First-principles data

According to DFT-HSE06, potassium hexafluoroplatinate(IV) (space group Fm-3m, No. 225) has a V/N of 17 A^3/atom. In experiments on K2PtF6 (P-3m1), the volume is 14.81 Å³/atom (diffraction).

At the DFT-HSE06 level, SrMg2Ag3 (space group P6/mmm, No. 191) shows an electronic density of states near the Fermi level (within about 0.4 eV) of 0.389 states/eV per atom.

At the rVV10 level, InSbS3 (space group Cmc2_1, No. 36) shows a CBM effective mass of 0.32 mₑ.

At the HSE12+SOC level, LuTi2Ga4 (space group I4/mmm, No. 139) (+2.4% axial strain in the [001] direction) shows a calculated band gap of 0.0 eV.

At the DFT-HSE06 level, copper germanium telluride (space group P31m, No. 157) shows an electronic density of states near the Fermi level (within about 0.4 eV) of 0.341 states/eV per atom.

According to PET-OMAD-S (machine-learned potential), AuAgS4 (space group P2/c, No. 13) has a V/N of 20 A^3/atom.

According to DFT-PBEsol, SrCaNI (space group R3m, No. 160) has a K_0 of 51 GPa.

At the r2SCAN+rVV10 level, FePt2Ni (space group Cmmm, No. 65) shows an electronic density of states near the Fermi level (within about 0.4 eV) of 0.632 states/eV per atom, a spin polarization near E_F of -55.60 % and a maximum local spin moment of 3.491 μ_B.

At the DFT-PBEsol level, FrLi3S2 (space group P-3m1, No. 164) (biaxially strained by +2% in the (10-10) plane) (remark: without LO-TO splitting) shows a maximum zone-center phonon frequency (no LO-TO splitting) of 658 1/cm.

According to DFT (LDA), ordered Mg0.75Cd0.25S (space group P-43m, No. 215) has a V/N of 23 A^3/atom.

According to TASK, Ti3N4 (space group C2/m) (on the lattice of Hf3N4) has a calculated minimum vertical band gap of 1.281 eV.

According to DFT-r2SCAN, Ti3Ru (space group Immm, No. 71) has an a-axis lattice constant of 3.099 Å, a unit cell dimension b of 4.483 Å, a length of lattice vector c of 9.025 Å, a ρ_calc of 6.482 g/cm3 and an average distance from each atom to its closest neighbor of 2.613 Å.

At the DFT-PBEsol level, Ba4Sn2SeS7 (space group P1) shows a formation energy per atom of -1.5 eV atom⁻¹.

At the DFT-HSE06 level, Ti4Ga3Si5 (space group Cm, No. 8) shows an electronic density of states near the Fermi level (within about 0.4 eV) of 0.348 states/eV per atom.

According to DFT-PBEsol, Ba2CuAuO4 (space group C2/m, No. 12) has a minimum optical phonon frequency ω_min at the Γ point (imaginary modes negative) of 37.91 1/cm.

According to DFT-PBEsol, europium dicarbide (space group I4/mmm, No. 139) (biaxially strained by +3% in the (001) plane) (remark: doubtful: the average over energy may be far from the value at the Fermi level itself, and can even change the other way) has an electronic density of states near the Fermi level (within about 0.2 eV) of 2.503 states/eV per atom, an avg. Fermi velocity v_F of 0.580 10⁵ m/s and a spin polarization near E_F of 95.18 %.

At the DFT-r2SCAN level, yttrium sesquiselenide (space group R-3c, No. 167) (cell parameters taken from Sc2Se3) shows a calculated band gap of 2.2 eV.

At the optB88-vdW level, AlBiS2 (space group C2/c, No. 15) (remark: doubtful: it includes the strain energy of another functional's geometry) shows a formation energy per atom of -1.0 eV atom⁻¹.

According to DFT-HSE06, HgGeF6 (space group R-3) has a calculated band gap of 4.9 eV.

At the DFT-r2SCAN level, ordered BeMg0.5Hg0.5Se2 (space group I-4, No. 82) shows a ρ_calc of 5.319 g/cm3, an average distance from each atom to its closest neighbor of 2.341 Å, an a-axis lattice constant of 5.696 Å, a length of lattice vector c of 10.75 Å and a mean distance between the magnesium site and the 4 closest atoms of 2.572 Å.

According to DFT-r2SCAN, AlB2As3 (space group I-4m2, No. 119) has a calculated minimum vertical band gap of 0.945 eV.

According to BEEF-vdW, Mg4Ga4P3N (space group I4mm, No. 107) has a formation energy per atom of -0.3 eV atom⁻¹.

At the DD-RSH-CAM level, GaAl4P5 (space group I-4) (-1.6% biaxial strain in the (001) plane) shows a calculated band gap of 2.2 eV.

According to DFT-HSE06, Ti5Cr (space group Cmmm, No. 65) has a calculated band gap of 0.0 eV.

At the DFT-PBEsol level, YLaSi2 (space group Pmc2_1, No. 26) shows a minimum optical phonon frequency ω_min at the Γ point (imaginary modes negative) of 94.70 1/cm, an electron-phonon mass enhancement parameter λ of 0.326 and an electronic mean free path at T = 300 K of 4.678 nm.

According to DFT-PBEsol, MgMoPt6 (space group P4/mmm) has a minimum optical phonon frequency ω_min at the Γ point (imaginary modes negative) of 94.49 1/cm, a phonon contribution to the basal-plane electrical resistivity at 300 K of 21.11 uOhm cm, a ρ_c (phonon-limited, 300 K) of 52.55 uOhm cm, an electron-phonon mass enhancement parameter λ of 0.265 and an electronic mean free path at T = 300 K of 6.446 nm.

At the PET-OMat-S (machine-learned potential) level, Y2NiZnSi2 (space group Pmm2, No. 25) (at p = 5 GPa) (remark: doubtful: it relaxed to a cell whose proportions differ from the given one's by over 8%) shows a V/N of 18 A^3/atom.

At the DFT-PBEsol level, cadmium metatantalate (space group C2/m, No. 12) (remark: without LO-TO splitting) shows a maximum zone-center phonon frequency (no LO-TO splitting) of 833 1/cm.

According to DFT-HSE06, BaSrAsBr (space group R3m, No. 160) has a calculated minimum vertical band gap of 2.243 eV.

According to DFT-PBEsol, Pb4SnS4Se (space group R-3m, No. 166) has a minimum optical phonon frequency ω_min at the Γ point (imaginary modes negative) of 30.30 1/cm.

According to DFT-PBEsol, W2IrNi (space group Pmmm) has an electronic density of states near the Fermi level (within about 0.4 eV) of 0.677 states/eV per atom and a Γ-point frequency of the computational cell's topmost phonon branch of 241.9 1/cm.

At the DFT-PBEsol level, L12 Pt3Sn (space group Pm-3m, No. 221) (ε_biax = +2% in the (001) plane, all other strains zero) (remark: without LO-TO splitting) shows a maximum zone-center phonon frequency (no LO-TO splitting) of 159 1/cm.